First-principles data

rhombohedral PbSnO3 (lead tin oxide) (R32, rhombohedral) | HSE06@PBE | calculated smallest direct gap: 2.548 eV [expt.: PbSnO3 (Fd-3m): band gap = 2.8 eV (powder, UV-vis diffuse reflectance)]
CdZn5O6 (Cm), +0.8% biaxial strain in the (100) plane | AM05 | calculated smallest direct gap: 0.615 eV
4H-Si (P63/mmc) | DFT-LDA | calculated smallest direct gap: 1.096 eV [expt.: Si (phase not stated): smallest direct gap = 3.4 eV (4.2 K, at Γ point)]
trigonal ordered In0.25Ga0.75Se (P3m1, trigonal) | PBE+D2 | calculated smallest direct gap: 0.542 eV
rhombohedral ScAlO3 (scandium aluminum oxide) (R32, rhombohedral), +2% uniaxial deformation along [0001] | GLLB-SC | calculated smallest direct gap: 7.965 eV
tetragonal ordered Ge0.25Si0.75 (P-4m2, tetragonal), -1.5% (100) biaxial strain | GW (G0W0 from PBEsol) | calculated smallest direct gap: 0.827 eV
rock salt LiCl (Fm-3m, cubic), +3% (110) biaxial strain | GGA-PBEsol | calculated smallest direct gap: 5.977 eV [expt.: unstrained LiCl (Fm-3m): band gap = 9.5 eV (approximate, exciton absorption not clearly separated, optical absorption)]
cubic In2Ge2O7 (Fd-3m, cubic), -1.2% uniaxial deformation along [111] | GGA-PBE | calculated smallest direct gap: 1.235 eV [expt.: unstrained In2Ge2O7 (C2/m): band gap = 4.43 eV]
WMoS3Te (P3m1), -1.5% biaxial strain in the (0001) plane | PBE+D3(BJ) | calculated smallest direct gap: 1.036 eV
rhombohedral ScInGa2O6 (scandium indium gallium oxide) (R3, rhombohedral), P = 3 GPa | mBJ | calculated smallest direct gap: 5.108 eV
3R-WS2 (R3m) | vdW-DF-cx | calculated smallest direct gap: 1.951 eV [expt.: smallest direct gap = 2.06 eV (3R, 77 K, A exciton transition energy, exciton binding not added)]
trigonal In3GaTeSe3 (P3m1, trigonal), -1% uniaxial deformation along [11-20] | PBE0 | calculated smallest direct gap: 1.720 eV
orthorhombic ZrGeO4 (Cmmm, orthorhombic), using the ZrSiO4 cell parameters | HSE06@PBE | calculated smallest direct gap: 3.525 eV
monoclinic CdSiO3 (C2/m, monoclinic), P = 6 GPa | GGA-PBE | calculated smallest direct gap: 1.698 eV [expt.: CdSiO3 (P21/c) at ambient pressure: band gap = 5.1 eV (powder, 10 K, synchrotron UV-VUV luminescence excitation edge)]
cubic SrTiO3 (Pm-3m) | HSEsol | calculated smallest direct gap: 3.680 eV [expt.: smallest direct gap = 3.77 eV (cubic perovskite, single crystal, 300 K, spectroscopic ellipsometry)]
GeTiO3 (Pm-3m) | GW (G0W0 from PBE) (remark: doubtful: the step to a band edge, which was taken from another method's bands, may not hold here) | calculated smallest direct gap: 3.233 eV